Computed values

NaAlTe2 (C2/c) by r2SCAN meta-GGA -> average volume per atom 31 Å³ per atom
Bi2CrSbS6 (P21/m) by r2SCAN meta-GGA -> E_f -0.5 eV atom⁻¹
tetragonal dimolybdenum boride (I4/mcm) by r2SCAN meta-GGA -> incompressibility 305 GPa [experimental value: bulk modulus 310 GPa (powder, XRD in a diamond anvil cell to 40 GPa)]
tetragonal molybdenum nickel boride, (1 0 0) face, ISPIN = 1 by r2SCAN meta-GGA -> work function φ 4.7 eV
Bi2PoTe2 (R-3m) by r2SCAN+D4 -> E_f -0.2 eV atom⁻¹
Ti6Fe7Zn5 (P-3m1) by r2SCAN meta-GGA -> shear modulus G 77 GPa, tensile modulus 193 GPa
Rb10MnGa9O24H4 (P1) by r2SCAN+rVV10 -> density 4.36 g/cm³, energy relative to the most stable decomposition products 27 meV/atom, cohesive energy 4.31 eV atom⁻¹
AlFe3Ni2O8 (Imma) by r2SCAN meta-GGA -> calculated E_g^dir 1.27 eV